We ran DFT (PBEsol) on tetragonal AlB4N5 (space group I-4) and found that its volume is 7 Å^3/atom. We ran r2SCAN+rVV10 on monoclinic C10H10O2S2 (space group C2/c) (+0.75% (010) biaxial strain) and found that its volume is 10 Å^3/atom. Measurements on unstrained C10H10O2S2 (C2/c) find a volume of 10.54 Å³/atom (153 K, diffraction). We ran HSE06 hybrid DFT on monoclinic Pt2AgAuGa4 (space group Pm) (+1% (010) biaxial strain) and found that its volume is 17 Å^3/atom. We ran rVV10 on C11H7AuIN (space group P-1) (at 2 GPa) (remark: doubtful: the cell isn't fully relaxed) and found that its volume is 11 Å^3/atom. In experiments on C11H7AuIN (P-1) at ambient pressure, the volume is 13.35 Å³/atom (296 K, diffraction). When antiperovskite Li3SeH (+0.5% (111) biaxial strain) is calculated with HSE06 hybrid DFT, the volume is 12 Å^3/atom. When hexagonal In5C3P (space group P63mc) is calculated with DFT (PBEsol), the volume is 18 Å^3/atom. When triclinic Co2PdPtNi5 (space group P-1) (P-1 ordering, 0% unlike pairs) is calculated with PET-OMat-S (machine-learned potential), the volume is 12 Å^3/atom. We ran r2SCAN meta-GGA on orthorhombic Zr3NiO (space group Cmcm) and found that its volume is 16 Å^3/atom. We ran rVV10 on cubic krypton (space group Fm-3m) and found that its volume is 42 Å^3/atom. When Cr3Si (space group Fm-3m) is calculated with revTPSS (remark: doubtful), the volume is 11 Å^3/atom. Experimentally, Cr3Si (Pm-3n) has a volume of 11.81 Å³/atom (diffraction). When C20H8S2 (space group P21/c) (at 4.5 GPa) is calculated with r2SCAN+D3(BJ)-ATM, the volume is 9 Å^3/atom. As measured, C20H8S2 (P21/c) at ambient pressure has a volume of 10.75 Å³/atom (173 K, diffraction). When trigonal GaAl3SbAs3 (space group P3m1) (+2.4% (0001) biaxial strain) is calculated with DFT (PBEsol), the volume is 25 Å^3/atom. When hexagonal AuCoO2 (space group P63/mmc) (uniaxially strained by -0.75% along [0001]) is calculated with HSE06 hybrid DFT, the volume is 11 Å^3/atom. When Ti5Mg2 (space group C2/m) (+2.25% uniaxial strain along [010]) is calculated with r2SCAN meta-GGA, the volume is 18 Å^3/atom. We ran PET-OMat-S (machine-learned potential) on monoclinic Lu2Mo2C3 (space group C2/m) (+1.5% (001) biaxial strain) and found that its volume is 14 Å^3/atom. When rhombohedral SrCa2Cu9 (space group R-3m) is calculated with DFT (PBEsol), the volume is 16 Å^3/atom. When Fe5Al3 (space group Cmmm) (+0.75% uniaxial strain along [001]) is calculated with MEAM (force field), the volume is 12 Å^3/atom. We ran r2SCAN meta-GGA on orthorhombic CaYAg2Ga4 (space group Amm2) (uniaxially strained by -4.5% along [100]) and found that its volume is 19 Å^3/atom. When rhombohedral In5N2As2Sb (space group R3m) (uniaxially strained by -1% along [0001]) is calculated with PET-MAD-S 1.6 (machine-learned potential), the volume is 24 Å^3/atom. When hexagonal Hf2Co3Si (space group P63/mmc) is calculated with rMS-RPBEl, the volume is 13 Å^3/atom. When orthorhombic Sn5STe4 (space group Imm2) (-1.5% (100) biaxial strain) is calculated with PET-MAD-S 1.6 (machine-learned potential), the volume is 31 Å^3/atom. When Ni2In (space group Fd-3m) is calculated with DFT (PBEsol), the volume is 13 Å^3/atom. In the lab, Ni2In (P63/mmc) shows a volume of 12.97 Å³/atom (diffraction). We ran HSE06 hybrid DFT on MgCdZn4Te6 (space group P3m1) and found that its volume is 31 Å^3/atom. When monoclinic silicon monotelluride (space group C2) (uniaxially strained by +0.5% along [100]) is calculated with r2SCAN+D3(BJ), the volume is 31 Å^3/atom.